Computed values

r2SCAN gives AsTe<sub>2</sub> (space group C2/m) a calculated smallest valence-to-conduction band gap at the same k-point of 0.693 eV.
HSE06 predicts that the (11-20) surface of FrLuSe2 (space group R-3m) (6.2 Å film) has a calculated smallest valence-to-conduction band gap at the same k-point of 2.258 eV.
HISS gives the (11-20) face of ZnHgSeTe (space group P3m1) (10.7 Å film) a calculated smallest valence-to-conduction band gap at the same k-point of 1.721 eV.
HSE06 gives the (11-20) face of SnLiBr<sub>3</sub> (space group R3c) (7.2 Å film) a calculated smallest valence-to-conduction band gap at the same k-point of 3.818 eV.
GW (G0W0 from r2SCAN) predicts that the (001) surface of BaAs3 (space group P21/c) (8.5 Å film) has a calculated smallest valence-to-conduction band gap at the same k-point of 1.312 eV.
HSE06 predicts that CdHg2Se3 (space group Cc) has a calculated smallest valence-to-conduction band gap at the same k-point of 0.371 eV.
HSE06 predicts that the (100) face of CdCs<sub>2</sub>AsH (space group P2<sub>1</sub>/m) (7.2 Å film) has a calculated smallest valence-to-conduction band gap at the same k-point of 1.746 eV.
HSE06 predicts that TaGaO<sub>4</sub> (space group I4<sub>1</sub>md) has a calculated smallest valence-to-conduction band gap at the same k-point of 4.072 eV and a harmonic average of the effective mass of holes over crystal directions of 1.853 mₑ.
r2SCAN+rVV10 gives a 2D sheet of N<sub>2</sub>SI<sub>2</sub> (space group P2<sub>1</sub>/c) (2 layers) a calculated smallest valence-to-conduction band gap at the same k-point of 1.883 eV.
HSE12 gives the (11-20) face of BiCuSr (space group P6<sub>3</sub>/mmc) (9.2 Å film) a calculated smallest valence-to-conduction band gap at the same k-point of 1.129 eV.
HSE06 gives the (100) face of beta-PbO<sub>2</sub> (7.5 Å film) a calculated smallest valence-to-conduction band gap at the same k-point of 1.646 eV.
HISS predicts that the (10-11) face of Bi<sub>2</sub>SrO<sub>6</sub> (space group P6<sub>3</sub>/mcm) (8.8 Å film) has a calculated smallest valence-to-conduction band gap at the same k-point of 3.254 eV.
LDA gives a 2D sheet of SnGeSSe<sub>3</sub> (space group P2<sub>1</sub>/m) (2 layers) a calculated smallest valence-to-conduction band gap at the same k-point of 0.261 eV.
HSE06 predicts that the (010) surface of GeSiN2O (space group Cc) (5.6 Å film) has a calculated smallest valence-to-conduction band gap at the same k-point of 3.584 eV.
LDA gives the (101) face of rutile MgF<sub>2</sub> (space group P4<sub>2</sub>/mnm) (12.8 Å film) a calculated smallest valence-to-conduction band gap at the same k-point of 5.949 eV. In the lab, bulk MgF2 (P42/mnm) shows a band gap of 12.0 eV.
HSE06+D3 predicts that a 2D sheet of Li<sub>2</sub>SeI<sub>6</sub> (space group R-3) (1 layer) has a calculated smallest valence-to-conduction band gap at the same k-point of 2.656 eV.
HISS predicts that the (100) face of ZnBeGe<sub>2</sub>As<sub>4</sub> (space group I-4) (11.0 Å film) has a calculated smallest valence-to-conduction band gap at the same k-point of 1.637 eV.
HSE12 predicts that the (100) face of TiZrO<sub>4</sub> (space group P-42<sub>1</sub>m) (7.1 Å film) has a calculated smallest valence-to-conduction band gap at the same k-point of 4.845 eV. Experiment gives bulk TiZrO4 (alloy, Pbcn) a band gap of 3.65 eV (diffuse reflectance at room temperature).
LDA predicts that SnCdK<sub>2</sub>S<sub>4</sub> (space group C2) has a calculated smallest valence-to-conduction band gap at the same k-point of 1.833 eV.
HSE06 predicts that a (110) slab of NaLiZnSe₂ (space group C2/m) (11.4 Å thick film) has a calculated smallest valence-to-conduction band gap at the same k-point of 2.833 eV.
HISS+SOC gives the (11-20) face of SnInSb (space group P3m1) (4.3 Å film) (remark: doubtful) a calculated smallest valence-to-conduction band gap at the same k-point of 0.571 eV.
rSCAN predicts that a 2D sheet of YHBrI (space group R3m) (3 layers) has a calculated smallest valence-to-conduction band gap at the same k-point of 3.472 eV.
PBEsol gives the (11-20) face of Zn<sub>2</sub>MgP<sub>2</sub> (space group P-3m1) (7.8 Å film) a calculated smallest valence-to-conduction band gap at the same k-point of 0.902 eV.
r2SCAN predicts that SnMgCs<sub>2</sub>Te<sub>4</sub> (space group I-42m) has a calculated smallest valence-to-conduction band gap at the same k-point of 1.737 eV.